Computed values

Compound & Symmetry & Case & experimental value & Functional & Calculated band gap [eV] \\
\hline
tetragonal CsInS$_{2}$ & I$\bar{4}$2d & - & - & DFT (LDA) & 1.8 \\
2H-WTe$_{2}$ & P6$_{3}$/mmc & - & WTe2 (Pmn21): band gap 0.07 eV (nanostructure, 1 layer, micro-focus laser ARPES at 30-40 K) & DFT-HSE06 & 1.2 \\
Cs4NaLiSb2Cl12 & I4/mmm & -2% uniaxial strain along [001] & - & RPBE & 1.2 \\
trigonal Hf$_{2}$ZrSSe$_{5}$ & P3m1 & under biaxial strain of +1.5% in the (0001) plane & - & HSE06@PBE & 1.2 \\
cotunnite-type SrH$_{2}$ & Pnma & - & - & AM05 & 3.0 \\
trigonal YScInN$_{3}$ & P3m1 & - & - & PW91 & 1.2 \\
tetragonal MgCdSn$_{2}$As$_{4}$ & I$\bar{4}$ & - & - & HSE06@PBE & 0.7 \\
monoclinic ordered Si$_{2.5}$Ge$_{0.5}$N$_{4}$ & Pm & under uniaxial strain of +1.2% in the [010] direction & - & GFN1-xTB (tight binding) & 3.9 \\
trigonal Co$_{5}$Pt$_{2}$Cu & P3m1 & (0001) biaxial strain, ε$_{∥}$ = +1.5%, ε$_{⊥}$ = 0 & - & DFT-r2SCAN & 0.0 \\
orthorhombic Pb$_{3}$ZrTi$_{2}$O$_{9}$ & Pmm2 & - & - & DFT (LDA) & 1.9 \\
trigonal PbCdS$_{2}$ & P3m1 & - & - & PBE0 & 2.5 \\
LiTi3S6 & P-3m1 & - & - & vdW-DF-cx & 0.0 \\
monoclinic Y$_{2}$InBN$_{4}$ & Cm & - & - & HSE06@PBE & 1.1 \\
cubic ZnTe & F$\bar{4}$3m & - & band gap 2.2 eV (cubic, 298 K) & GW (G₀W₀@PBE) & 2.1 \\
rhombohedral ordered SnS$_{1.75}$Se$_{0.25}$ & R3m & - & - & DFT-r2SCAN & 1.3 \\
thortveitite-type In$_{2}$Ge$_{2}$O$_{7}$ & - & under uniaxial strain of +1.2% in the [001] direction & unstrained In2Ge2O7 (C2/m): band gap 4.43 eV & HSEsol & 3.7 \\
monoclinic Pb$_{2}$ZrGeN$_{4}$ & Cm & at p = 20 GPa & - & revPBE & 1.4 \\
tetragonal Ge$_{2}$TiSnO$_{6}$ & I4mm & at p = 6 GPa & - & DFT-r2SCAN & 1.8 \\
rhombohedral ordered Mg$_{0.5}$Cd$_{0.5}$Te & R3m & - & - & optB88-vdW & 1.2 \\
monoclinic CuInW$_{2}$O$_{8}$ & C2/c & under biaxial strain of +1% in the (001) plane & - & GLLB-SC & 1.8 \\
Ti2NBr & P-6m2 & +2% biaxial strain in the (0001) plane, other dimensions held & - & DFT-r2SCAN & 0.0 \\
trigonal V$_{2}$S$_{2}$SeTe & P3m1 & - & - & DFT (LDA) & 0.0 \\
hexagonal SnO$_{2}$ & P6$_{2}$22 & - & SnO2 (P42/mnm): band gap 3.5 eV (approximate) & HSE06@PBE & 3.7 \\
gamma-Si$_{3}$N$_{4}$ & Fd$\bar{3}$m & - & band gap 4.8 eV (cubic spinel, powder, soft X-ray absorption and emission spectroscopy) & DFT-r2SCAN & 4.0 \\